{"compound": "hafnium oxide Hf₂O", "space_group": "Pnnm, No. 58", "method": "r2SCAN+SOC", "mean density of states in a window of roughly ±0.2 eV centred on EF [states/eV per atom]": 0.263}
{"compound": "Cu2MgSnS4", "space_group": "I-42m", "method": "PBEsol", "remark": "without LO-TO splitting", "highest phonon wavenumber at q = 0 (without LO–TO splitting) [1/cm]": 364}
{"compound": "scandium titanium oxide Sc₄TiO₄", "space_group": "I4/m, No. 87", "method": "PBEsol", "K0 [GPa]": 172}
{"compound": "cesium potassium sodium sulfide CsKNa₂S₂", "space_group": "P4mm, No. 99", "method": "PBEsol", "electron band mass [m_e]": 0.29}
{"compound": "ZnTlAlSeTe3", "space_group": "P1", "method": "HSE12", "volume [Å^3/atom]": 31.2}
{"compound": "barium cadmium antimonide BaCd₂Sb", "space_group": "P4mm, No. 99", "method": "r2SCAN+D3(BJ)", "mean density of states in a window of roughly ±0.2 eV centred on EF [states/eV per atom]": 0.464, "mean magnitude of the group velocity on the Fermi surface [10⁵ m/s]": 4.636}
{"compound": "strontium lanthanum copper phosphide SrLaCu₂P₂", "space_group": "P-3m1, No. 164", "method": "PBEsol", "K0 [GPa]": 89}
{"compound": "La2Ni2O3N", "space_group": "Fmmm", "method": "HSE06", "remark": "doubtful: the cell and its end members may not have kept one structure", "formation energy referenced to the P4/mmm phases of LaNiO₂ and LaNiN₂ [meV/atom]": -44.69}
{"compound": "La₂SbTe", "space_group": "P4/mmm, No. 123", "method": "r²SCAN", "resistivity–mean free path product in the basal plane [10⁻¹⁶ Ω m²]": 23.31, "product of resistivity and electron mean free path along the c direction [10⁻¹⁶ Ω m²]": 23.45}
{"compound": "ordered Hg₀.₆Zn₀.₄Se", "space_group": "Imm2, No. 44", "method": "PBEsol", "remark": "without LO-TO splitting", "highest phonon wavenumber at q = 0 (without LO–TO splitting) [1/cm]": 213}
{"compound": "SrHg2Al2", "space_group": "Fmmm", "method": "SCAN", "mean density of states in a window of roughly ±0.4 eV centred on EF [states/eV per atom]": 0.361}
{"compound": "W₂CrSe₄Te₂", "space_group": "P3m1, No. 156", "method": "HSE06", "remark": "not the ground state; doubtful: it includes the strain energy of another functional's geometry", "formation energy per atom [eV per atom]": -0.31}
{"compound": "gold rhodium oxide AuRhO₂", "space_group": "R-3m, No. 166", "system": "on the lattice of AuCoO2", "method": "HSE06", "theoretical minimum direct band gap [eV]": 2.825}
{"compound": "In₂AlGaP₃As", "space_group": "Cm, No. 8", "system": "+0.5% biaxial strain in the (010) plane", "method": "PBEsol", "remark": "doubtful", "relative permittivity εr (electronic contribution, averaged over directions)": 11.00, "isotropically averaged refractive index n(λ → ∞)": 3.317}
{"compound": "zinc titanium tin oxide Zn₂TiSnO₆", "space_group": "R3, No. 146", "method": "PBEsol", "low-frequency dielectric constant": 20.8}
{"compound": "CoNi₇ intermetallic", "space_group": "Fm-3m, No. 225", "method": "PBEsol", "volume [Å^3/atom]": 10.4}
{"compound": "Ba2ZnPb", "space_group": "Fm-3m", "method": "HSE12+SOC", "remark": "without LO-TO splitting", "highest phonon wavenumber at q = 0 (without LO–TO splitting) [1/cm]": 84}
{"compound": "BaY", "space_group": "P-6m2", "method": "HSEsol", "theoretical E_gap [eV]": 0.00}
{"compound": "ordered AlAs₀.₈Sb₀.₂", "space_group": "I-4m2, No. 119", "method": "PBEsol", "Voigt–Reuss–Hill shear modulus [GPa]": 36.76, "polycrystalline Young's modulus (Hill) [GPa]": 93.38, "C11 [GPa]": 124.6, "C12 [GPa]": 28.27, "C13 [GPa]": 51.09}
{"compound": "Al6AsP3Sb2", "space_group": "P1", "method": "mBJ", "theoretical minimum direct band gap [eV]": 1.435}
{"compound": "rubidium thallium potassium hydride Rb₂TlKH₄", "space_group": "Cmmm, No. 65", "method": "HSE06", "lowest ω_opt(Γ) (< 0 if imaginary) [1/cm]": -221.5}
{"compound": "potassium cadmium tin sulfide K₂CdSnS₄", "space_group": "I-42m, No. 121", "system": "at 1.5 GPa", "method": "r²SCAN", "low-frequency dielectric constant": 8.1}
{"compound": "MgCN₂", "space_group": "P6₃/mmc, No. 194", "method": "r²SCAN", "remark": "without LO-TO splitting", "highest phonon wavenumber at q = 0 (without LO–TO splitting) [1/cm]": 2316}
{"compound": "NbRuIr₂ intermetallic", "space_group": "P4/mmm, No. 123", "method": "LDA", "formation energy per atom [eV per atom]": -0.50}
{"compound": "Al5P2AsSb2", "space_group": "I-4m2", "method": "PBEsol", "remark": "doubtful", "relative permittivity εr (electronic contribution, averaged over directions)": 10.17, "isotropically averaged refractive index n(λ → ∞)": 3.189}
{"compound": "gold aluminum sulfide AuAlS₂", "space_group": "P3m1, No. 156", "method": "r²SCAN", "directionally averaged hole effective mass (harmonic mean) [m_e]": 0.571}
{"compound": "Ti3Co2In3", "space_group": "P-62m", "method": "r²SCAN", "volume [Å^3/atom]": 16.4}
{"compound": "Cs2TeCl4I2", "space_group": "I4/mmm", "system": "at 4.5 GPa", "method": "DD-RSH-CAM", "theoretical E_gap [eV]": 2.29}
{"compound": "nickel gallium oxide NiGaO₃", "space_group": "P6₃/mmc, No. 194", "system": "+0.5% biaxial strain in the (11-20) plane", "method": "SevenNet-0 (machine-learned potential)", "remark": "without LO-TO splitting", "highest phonon wavenumber at q = 0 (without LO–TO splitting) [1/cm]": 588}
{"compound": "AgCu₂SbS₄", "space_group": "I-42m, No. 121", "method": "r²SCAN", "volume [Å^3/atom]": 20.8}
{"compound": "delafossite CuFeO2", "space_group": "R-3m", "method": "HISS", "net magnetization [Bohr magnetons per atom]": 1.25, "measured": "saturation moment per atom = 1.25 μB (delafossite, rhombohedral, powder, in a saturating field, 8 K, pulsed-field magnetization)"}
{"compound": "zinc-blende AlP", "space_group": "F-43m", "system": "+1.2% uniaxial strain along [111]", "method": "HSE06", "theoretical minimum direct band gap [eV]": 4.033, "measured": "unstrained AlP (zincblende, F-43m): smallest direct gap = 3.62 eV (298 K)"}